PBEsol predicts that AlB2-type MgB2 (P6/mmm) has a mean atomic volume of 9 A^3/atom. When MgB2 (P6/mmm) is measured, the volume is 9.68 Å³/atom (diffraction).
PBEsol gives Mo₂RuCu (P4mm) (with the lattice vectors of Ti₂RuCu) an electronic density of states near the Fermi level (within about 0.2 eV) of 1.046 states/eV per atom, an average Fermi velocity of 2.499 10⁵ m/s, a ħω_p (directional average) of 4.066 eV, a free-carrier plasma energy in the ab plane of 4.028 eV, an intraband plasma energy for polarisation parallel to the c axis of 4.141 eV and a mean ρ0 × λ over crystal directions of 9.750 10⁻¹⁶ Ω m².
PBEsol predicts that NiCuIn (I4mm) has a C13 of 129.8 GPa, a C33 of 175.6 GPa, a C44 of 69.51 GPa, a ħω_p (directional average) of 6.871 eV, a free-carrier plasma energy in the ab plane of 6.639 eV and an intraband plasma energy for polarisation parallel to the c axis of 7.313 eV.
PBEsol predicts that AlPO4 (I-4) has a min. optical phonon freq. at Γ (imag. as negative) of 122.2 cm-1.
r2SCAN predicts that CuAu-ordered Ga₂AsP has a mean atomic volume of 21 A^3/atom.
MACE-MPA-0 (machine-learned potential) predicts that Nb2InC MAX phase (P63/mmc) has a mean atomic volume of 16 A^3/atom.
PBE predicts that TaMo₃ (P4/mmm) (remark: doubtful: it includes the strain energy of another functional's geometry) has an enthalpy of formation of -0.1 eV/atom.
PET-OMAD-S (machine-learned potential) predicts that CaMg2SbAs (P3m1) (3 + 3 superlattice) has a mean atomic volume of 25 A^3/atom.
PBEsol gives Rb (Im-3m) (+2.4% (111) biaxial strain, out-of-plane dimension fixed) a resistivity ρ at 300 K of 18 μΩ·cm. Experimentally, unstrained Rb (bcc, Im-3m) has a resistivity of 12.5 μΩ cm (293 K).
HSE06@PBE predicts that BaMg2P2 (P-3m1) has a computed band gap Eg of 1.8 eV.
WC gives YRu₂Ge₂ (I4/mmm) an electronic density of states near the Fermi level (within about 0.2 eV) of 0.578 states/eV per atom.
PET-OMAD-S (machine-learned potential) predicts that CsCl-type HfOs has an enthalpy of formation of -0.7 eV/atom. In experiments on HfOs (Pm-3m), the formation enthalpy is -93.4 kJ/mol.